When ordered In0.25Ga0.25Al0.5N (Cm) (+2% equibiaxial strain in (001), other strain components zero) is calculated with PBEsol+D3, the computed minimum vertical band gap is 1.563 eV.
We ran HSE06@PBE on CdZnCl2Br2 (Cm) (+2% biaxial strain in the (100) plane) and found that its computed minimum vertical band gap is 4.325 eV.
When NaBiO2 (P4mm) (under 5 GPa) is calculated with HSE06@PBE, the computed minimum vertical band gap is 1.838 eV.
We ran HSE06 on Pb2SnSe2Te (Immm) and found that its computed minimum vertical band gap is 0.199 eV.
When 3C-SiC (F-43m) (+3.6% uniaxial strain along [110], other dimensions held) is calculated with HSE06, the computed minimum vertical band gap is 5.603 eV. In the lab, unstrained SiC (cubic, F-43m) shows a smallest direct gap of 6.0 eV (300 K).
We ran PBE on ordered KTa0.5Nb0.5O3 (P4mm) and found that its computed minimum vertical band gap is 1.691 eV.
We ran GW (G₀W₀@PBE) on GaScO3 (R32) and found that its computed minimum vertical band gap is 5.739 eV.
When ordered W0.5Mo0.5SSe (P-6m2) is calculated with LDA, the computed minimum vertical band gap is 0.729 eV. In experiments on W0.5Mo0.5SSe (alloy, P63/mmc), the optical gap is 1.74 eV (nanostructure, UV-Vis absorbance).